Computed values

ordered AlP₀.₅As₀.₅ (space group R3m) by PET-MAD-S 1.6 (machine-learned potential) -> wavenumber of the lowest-lying optical phonon at the Brillouin zone centre (negative if imaginary) 91.40 cm⁻¹
AlB3N4 (space group P-4m2), +3% biaxial strain in the (110) plane by r2SCAN -> strain component in the direction normal to (110) -1.990 %
Mg₃Hf₂O₇ (space group Cmc2₁) by PBEsol -> average electron effective mass 0.41 m_e
ordered AgI₀.₅Br₀.₅ (space group Imma) by HSE06@PBE -> calculated Eg 1.7 eV
PdFe (space group Pm-3m), using the CoFe cell parameters by PBE -> magnetic moment per atom 1.6 Bohr magnetons per atom; vs expt.: unstrained Fe0.5Pd0.5 (alloy, Fm-3m): saturation moment per atom = 1.604 μB
Nb2MoRu3Si3 (space group Amm2) by PBEsol -> average volume per atom 14 Å3/atom
Ge₂S₂SeTe (space group P3m1) by r²SCAN+rVV10 (remark: doubtful: it includes the strain energy of another functional's geometry) -> formation energy from the elements -0.1 eV/atom
ZrSi5C4Ge2 (space group P3m1) by PBEsol -> formation energy from the elements 0.2 eV/atom